{"formula": "SrB6", "sg": "Pm-3m", "case": "(110) surface, 5.9 Å film", "xc": "PBEsol", "remark": "doubtful", "work function [eV]": 4.9, "experiment": "SrB6 (Pm-3m): work function = 2.845 eV (polycrystal, thermionic effective work function)"}
{"formula": "SnGeS2", "sg": "Cm", "xc": "HSE06@PBE", "remark": "doubtful: the step to a band edge, which was taken from another method's bands, may not hold here", "calculated E_gap [eV]": 0.0}
{"formula": "shcherbinaite (V2O5)", "case": "(010) face, t_film = 17.4 Å", "xc": "r²SCAN", "average nearest-neighbor distance ⟨d_NN⟩ [Å]": 1.698, "vertical distance between the film's topmost and bottommost nuclei [Å]": 15.97, "shortest nearest-neighbor distance [Å]": 1.590}
{"formula": "orthorhombic IrSi(001) slab", "case": "t_film = 9.5 Å", "xc": "revPBE", "remark": "doubtful: it includes the strain energy of another functional's geometry", "surface energy γ [J m-2]": 2.1}
{"formula": "Mg3AsP", "sg": "Cmme", "xc": "rSCAN", "conduction-band effective mass [m_e]": 0.29}
{"formula": "Cr4O4BrCl3", "case": "2D sheet", "xc": "PBEsol", "remark": "doubtful", "electron affinity [eV]": 4.7}
{"formula": "marcasite-type OsP2(010) slab", "case": "t_film = 11.8 Å", "xc": "HSE06", "calculated E_gap [eV]": 1.2, "experiment": "bulk OsP2 (Pnnm): band gap = 1.13 eV (powder, 298 K, diffuse reflectance)"}
{"formula": "Mg4PBr5(10-10) slab", "sg": "P-62m", "case": "t_film = 13.6 Å", "xc": "PBE0@PBE", "VBM depth below vacuum [eV]": 6.6}
{"formula": "ZrSiS", "sg": "P4/nmm", "xc": "PBE", "mean atomic volume [Å³/atom]": 17, "experiment": "volume = 16.95 Å³/atom (diffraction)"}
{"formula": "NaCuAs", "sg": "P63/mmc", "xc": "PBE", "mean atomic volume [Å³/atom]": 21}
{"formula": "MgO(001) slab", "case": "t_film = 4.2 Å", "xc": "HSE06@PBE", "VBM depth below vacuum [eV]": 6.5, "experiment": "MgO (Fm-3m): ionisation energy = 6.7 eV (MIES)"}
{"formula": "Bi3SbSTe5", "sg": "P1", "case": "neutral vacancy on the bismuth sublattice (V_Bi) (site 2 of 3), 30-atom supercell", "xc": "r²SCAN+rVV10", "remark": "doubtful: the moment doesn't fit the electron count, so bands are partly filled on this k-mesh", "total spin magnetic moment of the cell [μ_B]": 0.667, "largest local magnetic moment (spin contribution) [μ_B]": 0.124}